Simulation summary

* InCdS2Cl (space group P2/m, No. 10): PET-MAD-S 1.6 (machine-learned potential) E_form -0.79 eV atom⁻¹
* MgMn6Sn6 (space group P6/mmm): r2SCAN (remark: doubtful: it includes the strain energy of another functional's geometry) E_form -0.04 eV atom⁻¹
* CdPbO2 (space group P4/nmm, No. 129): LAK (remark: doubtful: it includes the strain energy of another functional's geometry) E_form -1.26 eV atom⁻¹
* 3R-MoTe2 (space group R3m): LAK (remark: doubtful: it includes the strain energy of another functional's geometry) E_form -0.21 eV atom⁻¹; vs measured: MoTe2 (P21/m): formation enthalpy -84 kJ/mol (powder, 298.15 K, quoted from O'Hare and Hope)